DFT-LDA gives Pb2Ge2Se3Te3 in Cm (+4.5% uniaxial strain along [010], other dimensions held) a mean nearest-neighbor separation of 2.780 Å, a minimum first-shell distance around Te of 2.759 Å and a longest Te–neighbour distance in the first coordination sphere of 3.248 Å.
PET-OMAD-S (machine-learned potential) predicts that Ga$_2$InN$_2$Sb in No. 156 has a lowest Γ-point phonon frequency excluding acoustic modes (imaginary reported as negative) of 35.71 cm⁻¹.
Experiment gives C (P63/mmc) a = 2.518, c = 4.183 Å (polycrystal, XRD Rietveld refinement). Experiment gives C (hexagonal (graphite), P63/mmc) a density of 2.25 g/cm³. GGA-PBE gives hexagonal diamond (C) a unit cell dimension a of 2.512 Å, a c lattice constant of 4.180 Å, a theoretical density of 3.494 g/cm3, a mean nearest-neighbor separation of 1.542 Å, a minimum first-shell distance around C of 1.542 Å and a longest C–neighbour distance in the first coordination sphere of 1.565 Å.
GGA-PBE gives Ge2SSe in R-3m (at 4 GPa) (remark: without LO-TO splitting) a top zone-centre optical mode of 207 cm⁻¹.
DFT-LDA gives HFeSe$_2$ in No. 58 (+4.5% biaxial strain in (100), no Poisson relaxation) a net spin moment of 0.2 μ_B/atom.
SCAN gives Co$_6$WTa in No. 123 a D(E) averaged from about 0.2 eV below to about 0.2 eV above E$_F$ of 0.425 states/eV per atom, a near-E$_F$ spin polarization of -26.61 % and a largest local magnetic moment (spin contribution) of 0.660 Bohr magnetons.
r²SCAN gives PbCuNi$_2$ in No. 156 a volume per atom of 14 A^3/atom.
GGA-PBE predicts that FeCuOS in No. 156 (remark: not the ground state) has a theoretical density of 4.731 g/cm3, a mean nearest-neighbor separation of 2.082 Å, a unit cell dimension a of 3.425 Å, a c lattice constant of 5.787 Å and an average S-site bond length (4 nearest neighbors) of 2.238 Å.
GFN1-xTB (tight binding) gives Al$_3$PAs$_2$ in No. 119 (+2.4% uniaxial deformation along [001]) a volume per atom of 22 A^3/atom.
Measurements on WS2 (P63/mmc) find a band gap of 1.35 eV (layer-type). HSE06@PBE gives 2H-WS$_2$ in No. 194 a calculated band gap of 1.5 eV.
Experiment gives unstrained TiBaO3 (P4mm) a volume of 12.86 Å³/atom (diffraction). rigid-ion Morse (force field) gives tetragonal perovskite TiBaO$_3$ (-0.5% uniaxial deformation along [100]) (remark: doubtful) a volume per atom of 13 A^3/atom.
vdW-DF-cx predicts that AlGaP$_2$ in No. 8 has a hole eff. mass (directional harmonic avg.) of 0.338 m₀.
GGA-PBE predicts that GeO2 in I-4m2 (remark: doubtful) has a mean nearest-neighbor separation of 1.757 Å and an average Ge-site bond length (4 nearest neighbors) of 1.759 Å.
r²SCAN gives MnCuNa$_4$F$_8$ in No. 123 a net spin moment of 0.4 μ_B/atom.
Measurements on PbTe (Fm-3m) find a volume of 33.73 Å³/atom (diffraction). MACE-MPA-0 (machine-learned potential) predicts that PbTe in No. 63 has a volume per atom of 36 A^3/atom.
PET-OMAD-S (machine-learned potential) predicts that PdTiGe$_2$ in No. 31 (+3.38% shear, axes [001] and [100]) has an E(ε) − E(0) of 1.305 meV/atom and a shear stress τ of 0.819 GPa.